Benchmark for LaTiGe (P4/nmm)

Lattice constant a
- calculated, PBEsol: 4.118 Å
- expt.: 4.157 Å (powder X-ray diffraction)

Lattice constant c
- calculated, PBEsol: 7.887 Å
- expt.: 8.013 Å (powder X-ray diffraction)
- expt.: 8.09 Å (powder X-ray diffraction)